Simulation summary

Formula	Symmetry	Theory	Result	measured
LaNbO4	I41/a	r2SCAN	Vzz(La) -5.37 ×10²¹ V/m²; EFG asymmetry (La) 0.00; absolute value of eQV_zz/h at the lanthanum nucleus 26.8 MHz; highest La NQR frequency 5.73 MHz; Vzz(Nb) 6.90 ×10²¹ V/m²; EFG asymmetry (Nb) 0.00	LaNbO4 (C2/c): field gradient asymmetry 0.44 (for La, by nuclear magnetic resonance, on a powder), quadrupole coupling 36 MHz (for La, for ¹³⁹La, by nuclear magnetic resonance, on a powder)
Zr₂CoZn	P4/mmm	r2SCAN	maximum sphere-projected spin moment 1.62 Bohr magnetons	-
CaScF₅	Immm	r2SCAN	c-axis hole effective mass 5.0 m₀; m*h,b 5.2 m₀; mh* (∥ a) 14 m₀	-
Co₆RhIr	P6̄m2	r2SCAN	resistivity–mean free path product along the worst axis 10.9 ×10⁻¹⁶ Ω m²; transport spin polarisation 28 %	-
LaY₂S₃	P3̄m1	r2SCAN	cell volume per atom 23 Å^3/atom	-
Ca₄Ti₄GeSi₃O₂₀	P1	r2SCAN shifted to the HSE06 gap	direct absorption onset at α = 1 μm⁻¹ 4.74 eV; theoretical E_onset − Eg 0.14 eV; direct absorption onset at α = 10 μm⁻¹ 4.96 eV; 589 nm absorption coefficient due to k-conserving transitions 0.00 per μm; photovoltaic efficiency limit of a 0.5 μm film from direct optical transitions 0.0 %	-
Cs₂HgSe₂	Pbam	r2SCAN+rVV10	theoretical Eg^dir (with SOC) 2.26 eV	optical gap 3.0 eV (at an unstated temperature, by diffuse reflectance, on a powder)
LiSrInAs2	C2/m	r2SCAN+rVV10	VB1–VB2 splitting 0.24 eV	-
MgAuGa₃	P2₁/m	r2SCAN	average QTAIM atomic volume of Mg 6.7 Å³; average QTAIM atomic volume of Au 28.4 Å³; average QTAIM atomic volume of Ga 18.2 Å³	-
TlAcO₃	P2₁/m	r2SCAN	theoretical minimum vertical gap between the valence and conduction bands 1.86 eV; theoretical band gap including spin-orbit coupling 1.52 eV	-
Ti₂Rh₃Cu	P3̄m1	r2SCAN	shear modulus G 69.3 GPa; Young's modulus (Y) 188 GPa; Poisson ratio 0.35; mass density 9.31 g cm⁻³; bulk modulus B 214 GPa; AU 0.95	-
K₂NiSb₂	Cmcm	r2SCAN+rVV10	me* (DOS) 1.2 m₀; effective density of states in the conduction band at 300 K 3.4e+19 cm^-3; ΔE to next CB 0.25 eV; hole effective mass mp* 3.2 m₀; DOS effective mass m*_DOS (holes) 8.9 m₀; VB effective density of states at 300 K 6.7e+20 cm^-3	-
CsBe₂MoF₈	R3̄	r2SCAN+U	absolute value of eQV_zz/h at the beryllium nucleus 0.514 MHz; highest Be NQR frequency 0.257 MHz; Vzz(Mo) -1.02 ×10²¹ V/m²; EFG asymmetry (Mo) 0.00; absolute value of eQV_zz/h at the molybdenum nucleus 0.545 MHz; highest Mo NQR frequency 0.163 MHz	-
PtSb	P2₁/m	r2SCAN	ΔEf -0.4 eV atom⁻¹	PtSb (P63/mmc): formation enthalpy -105 kJ/mol (298.15 K, direct synthesis calorimetry)
AgZn₈Ga₂	C2/m	r2SCAN	cell volume per atom 16 Å^3/atom	-
YScNiIr	F-43m	r2SCAN	bare plasma frequency ωpl 5.51 eV; r.m.s. Fermi speed 6.30 ×10⁵ m/s; product of electrical resistivity ρ and carrier mean free path λ 10.4 ×10⁻¹⁶ Ω m²	-
Sc₂CuAgSn₂	P3m1	r2SCAN	optical absorption per unit volume of a small spherical particle in water between 400 and 700 nm 13 μm²/μm³; optical absorption per unit volume of a small spherical particle in water between 700 and 1350 nm 3.0 μm²/μm³	-
La₃B₂N₅	P2₁/c	r2SCAN shifted to the HSE06 gap	theoretical E_onset − Eg 0.44 eV; direct absorption onset at α = 10 μm⁻¹ 3.04 eV; 589 nm absorption coefficient due to k-conserving transitions 0.00 per μm; photovoltaic efficiency limit of a 0.5 μm film from direct optical transitions 12.1 %	-
Mn₃Pd₁₂Te	P4/mmm	r2SCAN	magnetisation μ0M 0.72 T; P(EF) -37 %	-
Y₆BiSe₃S₂	C2/m	r2SCAN	ΔEf -1.9 eV atom⁻¹	-
MgCoAl4	Pmma	r2SCAN	second-order elastic constant C44 57.7 GPa; second-order elastic constant C55 61.0 GPa; second-order elastic constant C66 78.4 GPa	-
TiCuZn	P6̄m2	r2SCAN	electronic density of states at the Fermi level N(EF) 0.59 per eV per atom	-
SrGa₂O₄	Ama2	r2SCAN shifted to the HSE06 gap	refractive index extrapolated to infinite wavelength 1.73; high-frequency dielectric constant 3.00; refractive index at a wavelength of 589 nm 1.76; Δn(λ → ∞) 0.037; optical birefringence at 589 nm 0.038; νd 41	-
C₉H₁₄Br₂N₄	P2₁/m	r2SCAN+rVV10 shifted to the HSE06 gap	n(589 nm) at 21° from the a axis 1.70; n (E ∥ b, λ = 589 nm) 1.76; refractive index at 589 nm at 16° to the c axis 1.82	-